Zr2Fe (I4/mcm) by r²SCAN => mean atomic volume 19 Å³ per atom; vs expt.: volume = 19.01 Å³/atom (diffraction)
ordered Ta0.5Nb0.5O2 (I4_1) by r²SCAN => mean atomic volume 12 Å³ per atom
Al2Hf5N3 (R-3m) by r²SCAN => mean atomic volume 15 Å³ per atom
PbRe2O6 (R-3m), no spin by r²SCAN => mean atomic volume 13 Å³ per atom
SrPdPtBi2 (P2_1/m) by r2SCAN+rVV10 => mean atomic volume 25 Å³ per atom
Ni2Rh (Cmcm) by r²SCAN => mean atomic volume 12 Å³ per atom
MnN (F-43m) by r2SCAN+rVV10 => mean atomic volume 11 Å³ per atom
HfZr2N (C222_1) by r²SCAN => mean atomic volume 18 Å³ per atom
In2AlP3 (Imm2) by r2SCAN+rVV10 => mean atomic volume 24 Å³ per atom
TaNi2 (I4/mmm) by r²SCAN => mean atomic volume 13 Å³ per atom; vs expt.: volume = 13.11 Å³/atom (diffraction)
Hf3SnO8 (P-1) by r²SCAN => mean atomic volume 12 Å³ per atom
Hg3SiS2F6 (P-3m1) by r2SCAN+rVV10 => mean atomic volume 17 Å³ per atom
B2 HfCo by r²SCAN => mean atomic volume 16 Å³ per atom; vs expt.: volume = 15.84 Å³/atom (diffraction)
ordered CdTe0.25S0.75 (R3m) by r²SCAN => mean atomic volume 28 Å³ per atom
ordered Ta2Ga0.5Al0.5C (P-6m2) by r²SCAN => mean atomic volume 14 Å³ per atom
Zr2N (P4_2/mnm) by r²SCAN => mean atomic volume 16 Å³ per atom
Ni7PtSi8 (P-1) by r²SCAN => mean atomic volume 12 Å³ per atom
Sc5HfN5 (C2/m) by r²SCAN => mean atomic volume 13 Å³ per atom
SrGaGe (P6_3/mmc) by r²SCAN => mean atomic volume 25 Å³ per atom
ScTiAs (P4/nmm) by r²SCAN => mean atomic volume 18 Å³ per atom
ScAlCO (P6_3mc) by HSEsol => mean atomic volume 11 Å³ per atom; vs expt.: ScAlCO (R-3m): volume = 11.55 Å³/atom (293 K, diffraction)
La3Pb (Pm-3m) by r²SCAN => mean atomic volume 33 Å³ per atom
SrCa2O3 (P-3m1) by r²SCAN => mean atomic volume 15 Å³ per atom
ZrSi2O6 (C2/c) by r²SCAN => mean atomic volume 13 Å³ per atom